Computed values

| formula | symmetry | case | theory | remark | result | experimental value |
|---|---|---|---|---|---|---|
| tetragonal Zr₂Sn | I4/mmm | - | PET-OMAD-S (machine-learned potential) | - | formation energy from the elements -0.48 eV atom⁻¹ | - |
| tetragonal SrCuRuGe₂ | I4̄m2 | - | GGA-PBEsol | without LO-TO splitting | highest optical phonon frequency at Γ 252 1/cm | - |
| trigonal CsIrSe₂ | P3̄m1 | - | GGA-PBEsol | - | formation energy from the elements -0.60 eV atom⁻¹ | - |
| As2Se3 | R-3m | +2.4% biaxial strain in the (0001) plane | rev-vdW-DF2 | - | atomic volume 23.7 Å^3/atom | unstrained As2Se3 (P21/c): volume 25.62 Å³/atom (diffraction) |